Calculated properties

compound; space group; case; method; remark; result; measured
Ge2Y2Te5; P-3m1; -; DFT-LDA; -; volume 29.3 A^3/atom; -
cubic palladium diselenide; -; -; rev-vdW-DF2; -; "a-axis lattice constant 6.226 Å; crystal density 7.274 g/cm3; mean distance to the closest neighbouring atom 2.511 Å; shortest bond length from Pd to its first coordination sphere 2.604 Å; maximum first-shell Pd–neighbour separation r_max 2.604 Å"; PdSe2 (distorted pyrite-type orthorhombic, Pbca): density 6.77 g/cm³
Cu2PbO2; C2/c; under +3.38% shear between [001] and [010]; PBEsol+D3(BJ); -; calculated direct gap E_g,dir 0.784 eV; unstrained Cu2PbO2 (C2/c): band gap 1.7 eV (powder, optical measurement)
ordered Sn0.5Ge0.5; P3m1; -; GFN1-xTB (tight binding); -; "G_H 12.07 GPa; Young's modulus (Voigt–Reuss–Hill average) 33.89 GPa; elastic modulus C11 69.16 GPa; elastic modulus C12 55.45 GPa; elastic modulus C13 46.12 GPa; elastic modulus C33 98.46 GPa"; -
Hf2Zr2C3N; R3m; -; DFT-LDA; -; "a-axis lattice constant 3.247 Å; cell length c 31.74 Å; crystal density 10.13 g/cm3; mean distance to the closest neighbouring atom 2.270 Å"; -
InAlO3; P6_3/mmc; -; HSE; -; calculated E_g 4.01 eV; -
TaNbTe4; -; sheet; GGA-PBE; -; electron work function 4.96 eV; -
MgTlH3; Pm-3m; (110) in-plane biaxial strain of +2%; HSE06@PBE; -; calculated direct gap E_g,dir 3.646 eV; -
BaCaTi2O6; Fm-3m; (001)-plane biaxial strain: +2.4%, cell clamped out of plane; GGA-PBEsol; doubtful; directional harmonic mean hole mass ⟨1/m_h*⟩⁻¹ 1.155 m_e; -
1T-HfS2; P-3m1; +1% biaxial strain in the (0001) plane; PBE+D3(BJ); -; strain along the (0001) plane normal -0.387 %; -
copper antimony disulphide; Pnma; -; PBE+D3(BJ); -; volume 20.0 A^3/atom; volume 20.69 Å³/atom (diffraction)
Ti3MoS8; P-6m2; -; TPSS; doubtful; electronic density of states near the Fermi level (within about 0.4 eV) 0.261 states/eV per atom; -
ordered Ge0.1Si0.9; Cm; -; GGA-PBEsol; -; calculated E_g 0.44 eV; -
SnCdO2; P4/nmm; -; DFT-LDA; -; calculated E_g 0.85 eV; -
CrN; P63/mmc; on the lattice of MoN; PBE+SOC; doubtful; electronic density of states near the Fermi level (within about 0.2 eV) 0.888 states/eV per atom; -
H2TaBiS6; R3; -; PBE+D3(BJ); -; heat of formation -0.20 eV atom⁻¹; -
Na2TaBiO6; P4/mmm; -1% [100] uniaxial strain; GGA-PBEsol; doubtful; electronic density of states near the Fermi level (within about 0.2 eV) 0.195 states/eV per atom; -
BiSbSTe2; R3m; -2% biaxial strain in the (0001) plane; DFT-LDA; -; calculated E_g 0.52 eV; -
ordered Mg0.5Zn0.5Te; R3m; -; PBE0@PBE; -; calculated direct gap E_g,dir 2.874 eV; -
pyrophanite (manganese metatitanate); -; -; r²SCAN; -; "a-axis lattice constant 5.123 Å; cell length c 14.23 Å; crystal density 4.646 g/cm3; mean distance to the closest neighbouring atom 1.927 Å; shortest bond length from O to its first coordination sphere 1.886 Å; maximum first-shell O–neighbour separation r_max 2.244 Å"; a = 5.14, c = 14.36 Å (E2_2 (ilmenite type)), density 4.54 g/cm³ (298 K)
CaCdPt5Zn5; P3m1; -; WC; -; electronic density of states near the Fermi level (within about 0.4 eV) 0.413 states/eV per atom; -
stannite Cu2ZnGeS4; I-42m; at 4 GPa; r²SCAN; -; volume 17.7 A^3/atom; -
α-elemental tantalum; -; -; GGA-PBE; -; volume 18.3 A^3/atom; volume 18.06 Å³/atom (diffraction)
gallium monoselenide; -; atomically thin sheet, biaxial in-plane strain ε = +1.6%; MACE-MPA-0 (machine-learned potential); -; "strain energy E_s 4.371 meV atom⁻¹; mean in-plane stress (σ_xx + σ_yy)/2 (negative in compression) 1.340 N/m"; -